Simulation summary

In the lab, O2Si (low-temperature quartz, P3121) shows a formation enthalpy of -911.5 kJ/mol (298 K). According to PBE+D3(BJ), triclinic O2Si (No. 1) has a ΔHf of -2.7 eV/atom.
According to rev-vdW-DF2, orthorhombic MoSe8TiW2 (No. 25) (pressure: 1 GPa) has a V/N of 21 Å^3/atom.
According to HSE, a nanosheet of Se6Sn2Ti (remark: doubtful: the result may owe much to the strain of another method's geometry) has a conduction band minimum below the vacuum level of 5.7 eV.
At the LDA level, beta-InSe (P63/mmc) (-1.5% biaxial strain in the (0001) plane) shows a V/N of 27 Å^3/atom.
According to GGA-PBEsol, trigonal Ag5AsInO6 (No. 149) (+1.5% biaxial strain parallel to (0001)) has a V/N of 13 Å^3/atom.
According to HSE06@PBE, tetragonal HfO6PbSr2 (No. 123) has a theoretical band-gap energy of 1.7 eV.
At the LDA level, monoclinic NbO5Ta (No. 6) shows an a-axis length of 3.817 Å, a b-axis length of 3.837 Å, a c-axis length of 6.743 Å, a crystal density of 6.197 g cm⁻³, a mean NN distance of 1.914 Å and a β angle of the conventional unit cell of 106.2 degrees.
According to LDA, tetragonal Al2F9In (No. 123) has an electron effective mass m* of 0.68 m_e.
According to GGA-PBE, trigonal Au2Ge2Te5 (No. 156) (P3m1 chemical order, 14% hetero-pairs) has a density of electronic states g(E) within roughly 0.4 eV on either side of the Fermi level of 0.415 states/eV per atom.
According to LDA, tetragonal ordered Rb0.5K0.5NbO3 (No. 123) (under uniaxial strain of -0.8% in the [001] direction) has a theoretical direct band gap of 1.383 eV.
According to LDA, cubic BaKNbO6Zr (No. 216) has a V/N of 13 Å^3/atom.
According to GGA-PBE, orthorhombic ErNbO4 (No. 65) has a ΔHf of -3.0 eV/atom.
According to GGA-PBEsol, tetragonal ordered ZnS0.5Te0.5 (No. 115) (-2% biaxial strain parallel to (001)) has a V/N of 23 Å^3/atom.
According to MACE-MPA-0 (machine-learned potential), NiRuCuAl (F-43m) has a V/N of 13 Å^3/atom.
In experiments on HfO4Si (I41/amd), the highest zone-centre phonon is 1018 cm⁻¹ (Raman spectroscopy). At the PET-OMat-S (machine-learned potential) level, orthorhombic HfO4Si (No. 65) (remark: without LO-TO splitting) shows a highest optical phonon frequency at Γ of 832 cm⁻¹.
At the PW91 level, Cd7S6Se (R3m) (-1.5% biaxial strain in the (0001) plane, other dimensions held) shows an electron effective mass m* of 0.11 m_e.
According to LDA, ZrTiSi2 (Pmm2) has a frequency of the lowest Γ-point optical mode (negative values denote imaginary frequencies) of 44.01 cm⁻¹.
At the GGA-PBE level, tetragonal Hf4N5Sc (No. 87) (under uniaxial strain of -2% in the [110] direction) shows a V/N of 11 Å^3/atom.
According to r²SCAN, SrV2 (P4332) (remark: not the ground state; doubtful: it includes the strain energy of another functional's geometry) has a ΔHf of 1.1 eV/atom.
At the PBE+D3(BJ) level, orthorhombic AsNbO4 (No. 31) shows a V/N of 15 Å^3/atom.
At the r²SCAN level, cubic Ca3O4V (No. 221) shows a V/N of 13 Å^3/atom.
According to MACE-MPA-0 (machine-learned potential), rhombohedral Ga2InO6Y (No. 146) has a C44 of 60.30 GPa, a Poisson's ratio from the Hill-averaged bulk and shear moduli of 0.326, a vL (polycrystal) of 6.391 km/s, a transverse wave speed cT in a polycrystalline solid of 3.247 km/s and an elastic-constant Debye temperature TD of 473.2 K.
At the LAK level, orthorhombic Al2O5Zr (No. 63) (ε_biax = +3% in the (001) plane, all other strains zero) shows an electron effective mass m* of 1.36 m_e.
At the GGA-PBE level, rock-salt InAs (Fm-3m) shows a density of electronic states g(E) within roughly 0.2 eV on either side of the Fermi level of 0.560 states/eV per atom and an average Fermi velocity of 8.264 10⁵ m/s.
According to PET-OMat-S (machine-learned potential), Ca2Ti2MnO8 (C2/m) (+2% biaxial strain in the (001) plane) (remark: without LO-TO splitting) has a highest optical phonon frequency at Γ of 642 cm⁻¹.
According to r²SCAN+D3(BJ), trigonal ordered LiGaS0.25Se1.75 (No. 156) has a ΔHf of -0.7 eV/atom.
According to LDA, rhombohedral AlTi (No. 166) has a V/N of 16 Å^3/atom.
According to HSE, ZrS2 (P-3m1) has a theoretical direct band gap of 2.297 eV.
At the rev-vdW-DF2 level, tetragonal FeSe2Zn (No. 115) (under uniaxial strain of +2% in the [001] direction) shows an a-axis length of 3.952 Å, a c-axis length of 5.483 Å, a crystal density of 5.412 g cm⁻³, a mean NN distance of 2.483 Å, a distance from selenium to the closest atom in its first coordination shell of 2.483 Å and a largest Se–ligand distance in the first coordination shell of 2.483 Å.
At the GGA-PBEsol level, cubic CoRu3Si8 (No. 221) (remark: without LO-TO splitting) shows a highest optical phonon frequency at Γ of 368 cm⁻¹.
According to MS2, hexagonal ordered Pt2Ge0.5Si0.5 (No. 187) has a density of electronic states g(E) within roughly 0.2 eV on either side of the Fermi level of 0.409 states/eV per atom.
Measurements on unstrained GaSe (hexagonal, P63/mmc) find an electron mass of 1.6 m_e (along c). At the PBEsol+D3(BJ) level, beta-GaSe (P63/mmc) (+2.4% biaxial strain in the (0001) plane, other dimensions held) (remark: doubtful: the gap is so narrow that the bands may be inverted) shows an electron effective mass m* of 0.07 m_e.